TaAu5 (P-62m) was studied in r2SCAN, where its a-axis lattice constant equals 4.965 angstrom, its c-axis length equals 4.879 angstrom, its mass per unit volume equals 18.58 g/cm3 and its average nearest-neighbor distance ⟨d$_{NN}$⟩ equals 2.809 angstrom.
CuAgAl$_2$Te$_4$ (P1) (ε$_{biax}$ = +2% in the (001) plane) was studied in HSE06, where its a-axis lattice constant equals 7.703 angstrom, its unit-cell parameter b equals 7.702 angstrom, its c-axis length equals 8.606 angstrom, its mass per unit volume equals 5.081 g/cm3, its average nearest-neighbor distance ⟨d$_{NN}$⟩ equals 2.617 angstrom and its min. Al–1NN distance equals 2.526 angstrom.
Within r2SCAN, V2W3Sn (Cmmm) is found to have an a-axis lattice constant of 4.372 angstrom, a unit-cell parameter b of 13.07 angstrom, a c-axis length of 3.291 angstrom, a mass per unit volume of 13.64 g/cm3 and an average nearest-neighbor distance ⟨d$_{NN}$⟩ of 2.687 angstrom.
KFeO$_6$I (P312) (at a pressure of 5 GPa) was studied in HSE06, where its a-axis lattice constant equals 4.950 angstrom, its c-axis length equals 5.675 angstrom, its mass per unit volume equals 4.382 g/cm3 and its average nearest-neighbor distance ⟨d$_{NN}$⟩ equals 1.946 angstrom.
Sr$_2$CaBi$_2$ (Cmc2$_1$) (ε$_{biax}$ = +2% in the (001) plane) was studied in PBEsol, where its a-axis lattice constant equals 5.225 angstrom, its unit-cell parameter b equals 19.36 angstrom, its c-axis length equals 7.279 angstrom, its mass per unit volume equals 5.713 g/cm3, its average nearest-neighbor distance ⟨d$_{NN}$⟩ equals 3.265 angstrom and its min. Bi–1NN distance equals 3.065 angstrom.
Nb$_4$Cr$_2$IrRh (P4/mmm) was studied in PBEsol, where its a-axis lattice constant equals 3.088 angstrom, its c-axis length equals 12.58 angstrom, its mass per unit volume equals 10.67 g/cm3 and its average nearest-neighbor distance ⟨d$_{NN}$⟩ equals 2.661 angstrom.
BaCuGa$_3$ (I4mm) was studied in r2SCAN, where its a-axis lattice constant equals 4.419 angstrom, its c-axis length equals 10.92 angstrom, its mass per unit volume equals 6.389 g/cm3, its average nearest-neighbor distance ⟨d$_{NN}$⟩ equals 2.724 angstrom, its min. Cu–1NN distance equals 2.540 angstrom and its maximum first-shell Cu–neighbour separation r$_{max}$ equals 2.644 angstrom.
ordered ScSn$_{0.5}$Ge$_{0.5}$SbTe$_4$ (Pm) was studied in r2SCAN+rVV10, where its a-axis lattice constant equals 7.360 angstrom, its unit-cell parameter b equals 4.243 angstrom, its c-axis length equals 13.98 angstrom, its mass per unit volume equals 5.969 g/cm3, its average nearest-neighbor distance ⟨d$_{NN}$⟩ equals 2.933 angstrom and its ∠(a, c) of the conventional cell equals 100.1 degrees.
Within r2SCAN, Sc5BiSe4 (Immm) is found to have an a-axis lattice constant of 3.942 angstrom, a unit-cell parameter b of 5.600 angstrom, a c-axis length of 19.68 angstrom, a mass per unit volume of 5.730 g/cm3, an average nearest-neighbor distance ⟨d$_{NN}$⟩ of 2.739 angstrom and a min. Bi–1NN distance of 2.800 angstrom.
Within PBEsol, EuGe$_3$ (P6$_3$/mmc) is found to have an a-axis lattice constant of 6.215 angstrom, a c-axis length of 4.850 angstrom, a mass per unit volume of 7.570 g/cm3 and an average nearest-neighbor distance ⟨d$_{NN}$⟩ of 2.796 angstrom. In the lab, it shows a = 6.409, c = 4.953 Å (293 K, synchrotron powder XRD).
Ca$_4$SbBr$_5$ (C2/m) ([010] axis strained uniaxially by -1.5%) was studied in HSE06, where its a-axis lattice constant equals 18.76 angstrom, its unit-cell parameter b equals 4.312 angstrom, its c-axis length equals 8.689 angstrom, its mass per unit volume equals 3.328 g/cm3, its average nearest-neighbor distance ⟨d$_{NN}$⟩ equals 2.965 angstrom and its min. Br–1NN distance equals 2.904 angstrom.
In$_2$AlP$_3$ (C2/m) (ε$_{biax}$ = +0.75% in the (001) plane) was studied in r2SCAN, where its a-axis lattice constant equals 6.165 angstrom, its unit-cell parameter b equals 4.519 angstrom, its c-axis length equals 8.679 angstrom, its mass per unit volume equals 4.841 g/cm3, its average nearest-neighbor distance ⟨d$_{NN}$⟩ equals 2.516 angstrom and its min. P–1NN distance equals 2.283 angstrom.
Na$_2$AuGaF$_6$ (C2/m) (ε$_{biax}$ = +1% in the (100) plane) was studied in HSE06, where its a-axis lattice constant equals 7.089 angstrom, its unit-cell parameter b equals 8.886 angstrom, its c-axis length equals 5.599 angstrom, its mass per unit volume equals 4.702 g/cm3, its average nearest-neighbor distance ⟨d$_{NN}$⟩ equals 1.991 angstrom and its min. Na–1NN distance equals 2.271 angstrom.
ordered ZnSe$_{0.25}$Te$_{0.5}$S$_{0.25}$ (Cm) ([001] axis strained uniaxially by +0.8%) was studied in HSE06, where its a-axis lattice constant equals 15.36 angstrom, its unit-cell parameter b equals 4.130 angstrom, its c-axis length equals 7.202 angstrom, its mass per unit volume equals 5.169 g/cm3, its average nearest-neighbor distance ⟨d$_{NN}$⟩ equals 2.475 angstrom and its min. Zn–1NN distance equals 2.370 angstrom.
ordered MnCo$_2$Si$_{0.5}$Ge$_{0.5}$ (P4/mmm) was studied in PBEsol, where its a-axis lattice constant equals 3.960 angstrom, its c-axis length equals 5.620 angstrom, its mass per unit volume equals 8.410 g/cm3 and its average nearest-neighbor distance ⟨d$_{NN}$⟩ equals 2.418 angstrom.
Ti$_5$Co$_3$ (P4/mmm) (at a pressure of 6 GPa) was studied in r2SCAN, where its a-axis lattice constant equals 2.956 angstrom, its c-axis length equals 12.49 angstrom, its mass per unit volume equals 6.331 g/cm3, its average nearest-neighbor distance ⟨d$_{NN}$⟩ equals 2.560 angstrom, its min. Co–1NN distance equals 2.548 angstrom and its maximum first-shell Co–neighbour separation r$_{max}$ equals 2.956 angstrom.
Within r2SCAN+D3(BJ), C24H12 (P21/c) (at 1 GPa) is found to have an a-axis lattice constant of 9.727 angstrom, a c-axis length of 15.39 angstrom, a mass per unit volume of 1.563 g/cm3, an average nearest-neighbor distance ⟨d$_{NN}$⟩ of 1.193 angstrom, a min. C–1NN distance of 1.080 angstrom and a maximum first-shell C–neighbour separation r$_{max}$ of 1.418 angstrom. In the lab, C24H12 (P21/c) shows a = 10.049, c = 16.094 Å (on the paper's own axes).
Within rev-vdW-DF2, Ti$_3$VS$_3$Se$_5$ (P3m1) is found to have an a-axis lattice constant of 3.384 angstrom, a c-axis length of 24.52 angstrom, a mass per unit volume of 4.683 g/cm3, an average nearest-neighbor distance ⟨d$_{NN}$⟩ of 2.497 angstrom, a min. V–1NN distance of 2.416 angstrom and a maximum first-shell V–neighbour separation r$_{max}$ of 2.416 angstrom.
Au$_2$Al$_3$ (P-3m1) was studied in r2SCAN, where its a-axis lattice constant equals 4.290 angstrom, its c-axis length equals 5.546 angstrom, its mass per unit volume equals 8.921 g/cm3 and its average nearest-neighbor distance ⟨d$_{NN}$⟩ equals 2.580 angstrom.
Within r2SCAN, ordered In$_{0.6}$Al$_{0.4}$P (C2/m) is found to have an a-axis lattice constant of 12.54 angstrom, a unit-cell parameter b of 3.744 angstrom, a c-axis length of 9.279 angstrom, a mass per unit volume of 4.869 g/cm3, an average nearest-neighbor distance ⟨d$_{NN}$⟩ of 2.591 angstrom and a ∠(a, c) of the conventional cell of 119.9 degrees.
WMo2Se2Te4 (P3m1) was studied in r2SCAN+rVV10, where its a-axis lattice constant equals 3.456 angstrom, its c-axis length equals 21.50 angstrom, its mass per unit volume equals 7.798 g/cm3 and its average nearest-neighbor distance ⟨d$_{NN}$⟩ equals 2.661 angstrom.
ZrCoZn$_5$ (P4/mmm) was studied in r2SCAN, where its a-axis lattice constant equals 4.182 angstrom, its c-axis length equals 6.239 angstrom, its mass per unit volume equals 7.259 g/cm3, its average nearest-neighbor distance ⟨d$_{NN}$⟩ equals 2.542 angstrom, its min. Co–1NN distance equals 2.438 angstrom and its maximum first-shell Co–neighbour separation r$_{max}$ equals 2.438 angstrom.
Ce$_2$O$_2$S (P-3m1) was studied in PBEsol, where its a-axis lattice constant equals 3.907 angstrom, its c-axis length equals 6.684 angstrom, its mass per unit volume equals 6.471 g/cm3, its average nearest-neighbor distance ⟨d$_{NN}$⟩ equals 2.454 angstrom, its min. S–1NN distance equals 2.925 angstrom and its maximum first-shell S–neighbour separation r$_{max}$ equals 2.925 angstrom. In experiments on it, a = 4.004, c = 6.872 Å (A-type rare earth oxide) and the density is 6.01 g/cm³ (X-ray).
D022 NbPd3 (I4/mmm) (+3% biaxial strain in the (110) plane) was studied in r2SCAN, where its a-axis lattice constant equals 3.925 angstrom, its c-axis length equals 8.269 angstrom, its mass per unit volume equals 10.76 g/cm3, its average nearest-neighbor distance ⟨d$_{NN}$⟩ equals 2.704 angstrom, its min. Nb–1NN distance equals 2.704 angstrom and its maximum first-shell Nb–neighbour separation r$_{max}$ equals 2.850 angstrom. Experimentally, unstrained NbPd3 (I4/mmm) has a = 3.87, c = 7.96 Å (diffraction).